Computed values

Zr$_3$SnS$_8$, 2D sheet | DFT-HSE06 | ionization potential 7.08 eV
orthorhombic Sn$_2$SbVO$_6$ (No. 25), in the unit cell of Sn$_2$SbNbO$_6$ | DFT (LDA) | density of states within about 0.2 eV of the Fermi level 0.307 states/eV per atom | spin polarisation near the Fermi level 57.19 % | largest spin moment on one atom 0.512 μB
rhombohedral LiAg$_7$O$_4$ (No. 166) | MACE-MPA-0 (machine-learned potential) | lowest optical phonon at the zone centre (negative if imaginary) 16.36 cm⁻¹
rhombohedral B$_6$Sb (No. 166) | PET-OMAD-S (machine-learned potential) (remark: without LO-TO splitting) | highest zone-center phonon frequency 963 cm⁻¹
tetragonal NaLaSn$_2$O$_6$ (No. 123) | DFT-PBE | lowest optical phonon at the zone centre (negative if imaginary) -78.74 cm⁻¹
rutile SnO2 (P42/mnm), -2% uniaxial strain along [001] | DFT-r2SCAN | calculated band gap 1.73 eV [lab value: unstrained SnO2 (rutile, P42/mnm): band gap 3.8 eV (powder, UV-vis-NIR diffuse reflectance)]
rhombohedral ZrSn$_3$S$_8$ (No. 166), +1.5% biaxial strain parallel to (0001), zero out-of-plane strain | PET-OMat-S+D3(BJ) (machine-learned potential) (remark: without LO-TO splitting) | highest zone-center phonon frequency 315 cm⁻¹
monoclinic SnPbSSe (No. 6), uniaxially strained by -0.75% along [010] | rev-vdW-DF2 (remark: doubtful: the k-points may have missed a band edge, or a crossing of bands) | hole mass (harmonic mean over directions) 0.377 m_e
tetragonal Sr$_2$TiMnO$_6$ (No. 123), at 8 GPa | DFT-PBEsol (remark: not the ground state) | volume 10.9 Å³ per atom
WMoO6 (P21) | SevenNet-0 (machine-learned potential) | bulk modulus 51 GPa
rhombohedral Gd$_2$GaAlO$_6$ (No. 146) | MACE-MPA-0 (machine-learned potential) (remark: without LO-TO splitting) | highest zone-center phonon frequency 631 cm⁻¹
tetragonal TiMoRu$_3$Co$_3$ (No. 115) | DFT-PBEsol | formation energy -0.13 eV per atom
hexagonal LiRh (No. 187), -3% biaxial strain parallel to (0001), zero out-of-plane strain | DFT-PBEsol | density of states within about 0.2 eV of the Fermi level 0.657 states/eV per atom | mean Fermi velocity 4.920 10⁵ m/s | energy relative to the unstrained cell 36.00 meV/atom | mean in-plane stress, positive in tension -15.83 GPa
face-centered cubic ruthenium | BLYP | elastic constant C44 211.3 GPa | Poisson's ratio (Hill average) 0.243 | longitudinal speed of sound in a polycrystal 6.465 km/s | transverse speed of sound in a polycrystal 3.765 km/s | elastic Debye temperature 510.3 K [lab value: Ru (P63/mmc): longitudinal speed of sound 6.78 km/s (single crystal, 295 K), Debye temperature 555 K (compiled low-temperature limit); Ru (hcp, P63/mmc): Poisson's ratio 0.25 (298 K, annealed), transverse speed of sound 3740 m/s, or 3.74 km/s]
CrMnSb2 (Pnnm) | DFT-PBEsol | density 7.670 g/cm³ | mean distance to the nearest neighbour 2.677 Å | lattice constant a 5.545 Å | lattice constant b 6.884 Å | lattice constant c 3.976 Å | mean distance from the Sb site to its 6 nearest neighbours 2.681 Å
cubic YVO$_3$ (No. 221) | DFT-PBEsol | density 5.821 g/cm³ | mean distance to the nearest neighbour 2.041 Å | lattice constant a 3.770 Å | mean distance from the V site to its 6 nearest neighbours 1.885 Å